AgF6GaRb (C2)
functional: PET-MAD-S 1.6 (machine-learned potential)
bulk modulus B: 31 GPa

Br3IO4Y4 (Cm)
functional: MACE-MPA-0+D3(BJ) (machine-learned potential)
bulk modulus B: 32 GPa

Bi2S2Sb2SeTe3 (Cm)
functional: SevenNet-0+D3(BJ) (machine-learned potential)
bulk modulus B: 37 GPa

GeLaNO2 (Imma)
functional: MACE-MPA-0+D3(BJ) (machine-learned potential)
bulk modulus B: 164 GPa

cubic Ca2Sn
functional: DFT-PBEsol
bulk modulus B: 33 GPa

WC-type MoN (P-6m2)
functional: DFT-r2SCAN
bulk modulus B: 370 GPa
measured: MoN (hexagonal delta, P63mc): bulk modulus 335 GPa (powder, synchrotron XRD in diamond-anvil cell)

BCLa2Rh6 (Fm-3m)
functional: DFT-PBEsol
bulk modulus B: 194 GPa

TaNiGa (F-43m)
functional: optB88-vdW
bulk modulus B: 168 GPa

Cu10InSn (C2/m)
functional: DFT-PBEsol
remark: doubtful: it relaxed to a cell whose proportions differ from the given one's by over 8%
bulk modulus B: 142 GPa

Cd3HgS2Te2 (R3m)
functional: DFT-PBEsol
bulk modulus B: 48 GPa

AlH5K2 (P4/mmm)
functional: DFT-PBEsol
bulk modulus B: 22 GPa

Al7As3Bi2P2 (R3m)
functional: SevenNet-l3i5 (machine-learned potential)
bulk modulus B: 56 GPa

Po3S4Se2 (P1)
functional: PET-MAD-S 1.6+D3(BJ) (machine-learned potential)
bulk modulus B: 25 GPa

ordered YSe0.5S0.5 (R3m)
functional: DFT-r2SCAN
bulk modulus B: 88 GPa

AgBa2F8La (I4/mmm)
functional: DFT-PBEsol
bulk modulus B: 64 GPa

O4SiSr2 (I4/mmm)
functional: rigid-ion Morse (force field)
bulk modulus B: 132 GPa

TiV (Imma)
functional: PET-OMat-S (machine-learned potential)
bulk modulus B: 129 GPa

Ba3SnTe4 (Pm-3m)
functional: DFT (LDA)
bulk modulus B: 37 GPa

N4Nb2TaZr (Pmm2)
functional: MACE-MPA-0 (machine-learned potential)
bulk modulus B: 323 GPa

Ti3Y (Cmcm)
functional: DFT-PBEsol
bulk modulus B: 86 GPa

Al2PtRu (P4/mmm)
functional: DFT-HSE06
bulk modulus B: 225 GPa

Ba6S2SeTe3 (C2)
functional: PET-MAD-S 1.6 (machine-learned potential)
bulk modulus B: 36 GPa

Ba2LaFeO6 (Fm-3m)
functional: DFT-PBEsol
remark: not the ground state
bulk modulus B: 138 GPa

Sc2SbTe (R3m)
functional: PET-MAD-S 1.6 (machine-learned potential)
bulk modulus B: 66 GPa

PtRh2Ru (I-4m2)
functional: DFT-PBEsol
bulk modulus B: 309 GPa

SSeTe2Zn4 (Amm2)
functional: DFT-PBEsol
bulk modulus B: 59 GPa

Ni6AgSb (P-6m2)
functional: SevenNet-l3i5 (machine-learned potential)
bulk modulus B: 178 GPa

MgZr3 (Cmcm)
functional: DFT-r2SCAN
bulk modulus B: 79 GPa

Ba3Hf2O9Pb (P-3m1)
functional: DFT-PBEsol
bulk modulus B: 152 GPa

B2CSe (I-42d)
functional: DFT-PBEsol
bulk modulus B: 200 GPa

AgMgZn2 (I-4m2)
functional: DFT-PBEsol
bulk modulus B: 79 GPa

SrMn2Sn2 (I4/mmm)
functional: PET-OMat-S (machine-learned potential)
remark: doubtful: the cell is unstable against strain in DFT
bulk modulus B: 38 GPa